Computed values

Task: estimate the DFT-HSE06 result for orthorhombic Li₃PS₄ (No. 31).
Answer: calculated band gap 3.95 eV

Task: estimate the DFT-HSE06 result for monoclinic TiSnWO₇ (No. 14).
Answer: calculated band gap 2.94 eV

Q: What does DFT-HSE06 give for monoclinic Ba₂(O₂)(OH)₂ (No. 14)?
A: The calculated band gap is 4.69 eV.

Task: estimate the DFT-HSE06 result for tetragonal DyZnAsO (No. 129) (remark: 4f levels left out).
Answer: calculated band gap 1.75 eV

Task: estimate the DFT-r2SCAN result for orthorhombic YPtAlO₅ (No. 55).
Answer: calculated band gap 2.34 eV

Q: What does r2SCAN+rVV10 give for monoclinic CaY₂HfTe₆ (No. 12)?
A: The calculated band gap is 1.04 eV.

Task: estimate the DFT-HSE06 result for hexagonal Mo₂SeS₃ (No. 194).
Answer: calculated band gap 1.39 eV
When Mo2SeS3 (alloy, P63/mmc) is measured, the optical gap is 1.79 eV (1 layer, photoluminescence).

Task: estimate the DFT-HSE06 result for orthorhombic La₂HfTe₅ (No. 62).
Answer: calculated band gap 0.88 eV

Q: What does DD-r2SCANH with spin-orbit coupling give for monoclinic Al₆AsP₅ (No. 8)?
A: The calculated band gap is 2.47 eV.

Q: What does DFT-HSE06 give for triclinic Pb₇SnTe₈ (No. 2)?
A: The calculated band gap is 0.95 eV.

Q: What does HSEsol give for monoclinic RhTaO₄ (No. 13)?
A: The calculated band gap is 2.68 eV.

Task: estimate the DFT-HSE06 result for tetragonal HgZn₃S₄ (No. 121).
Answer: calculated band gap 2.38 eV

Task: estimate the r2SCAN+rVV10 result for orthorhombic CsAsS₃ (No. 64).
Answer: calculated band gap 1.71 eV

Q: What does DFT-HSE06 give for rhombohedral W₃TeS₅ (No. 160)?
A: The calculated band gap is 0.77 eV.

Task: estimate the DFT-HSE06 result for β-V₂O₅ (No. 11).
Answer: calculated band gap 2.90 eV
In the lab, V2O5 (orthorhombic layered (Pmmn)) shows an optical gap of 2.38 eV (optical reflectance).

Task: estimate the HSEsol result for monoclinic YPaO₄ (No. 12).
Answer: calculated band gap 4.53 eV